Pb3In2O6 (I4/mmm)
functional: SevenNet-l3i5 (machine-learned potential)
remark: without LO-TO splitting
highest optical phonon frequency at Γ: 549 1/cm

TiSi₃C₄ (P3m1)
functional: PBEsol
electron effective mass m*: 1.04 m_0

Ag₄CuNiSn₂ (Pm), -1.2% biaxial strain parallel to (010)
functional: PBEsol
longest center-to-vertex distance in the Sn coordination polyhedron: 2.976 Å
ε⊥ (normal to the (010) plane): 1.308 %

TiN (Fm3̄m), constrained to the ZrN lattice
functional: PBEsol
remark: without LO-TO splitting
highest optical phonon frequency at Γ: 269 1/cm

4H-SiC
functional: MEAM (force field)
cell volume per atom: 10 A^3/atom
measured: SiC (R3m): volume = 10.33 Å³/atom (diffraction)

Ni₆TaGeSi (P6̄), constrained to the Pt₆TaGeSi lattice
functional: r2SCAN
near-Fermi-level density of states (DOS, window half-width ≈ 0.2 eV): 0.466 states/eV per atom

Au2Cu2InSn (I4mm)
functional: PBE+D3(BJ)
near-Fermi-level density of states (DOS, window half-width ≈ 0.2 eV): 0.306 states/eV per atom

3R-WSe₂ (R3m)
functional: rev-vdW-DF2
incompressibility: 50 GPa
measured: WSe2 (P63/mmc): bulk modulus = 72 GPa